formula, space group, theory, volume per atom [Å³ per atom], lab value
potassium chromium oxide (K₃CrO₄), #121, r2SCAN+U, 18.2, -
manganese oxide (MnO₂), #60, r2SCAN+U, 9.1, MnO2 (P42/mnm): volume 9.26 Å³/atom (diffraction)
bismuth aluminum oxide (BiAl₃O₆), #147, r2SCAN+rVV10, 11.3, -
Sr5Pt2Pb, I4/mcm, r2SCAN meta-GGA, 33.0, -
tantalum cobalt silicide (Ta₃Co₈Si₃), #225, r2SCAN meta-GGA, 12.1, -
manganese osmium oxide (Mn₃OsO₆), #146, r2SCAN+rVV10, 10.6, -
potassium sodium oxide (KNaO), #70, r2SCAN meta-GGA, 17.8, -
lanthanum gold silicide (LaAu₂Si₂), #139, r2SCAN meta-GGA, 19.6, volume 19.15 Å³/atom (diffraction)
potassium thallium selenide (K₂Tl₈Se₅), #1, r2SCAN+rVV10, 31.3, -
tantalum aluminum germanide (Ta₄AlGe), #22, DFT (PBE), 17.1, -
K2Ti2Sb2O, I4/mmm, r2SCAN meta-GGA, 24.1, -
lanthanum osmium iodide (La₂OsI₂), #164, r2SCAN+rVV10, 34.7, -
thallium ruthenium fluoride (TlRuF₆), #166, r2SCAN meta-GGA, 16.1, -
NH₄WCl₄, #5, r2SCAN+rVV10, 15.6, -
intermetallic PrBi₇, #129, r2SCAN meta-GGA, 35.1, -
LaSiPS₂, #9, r2SCAN meta-GGA, 24.2, -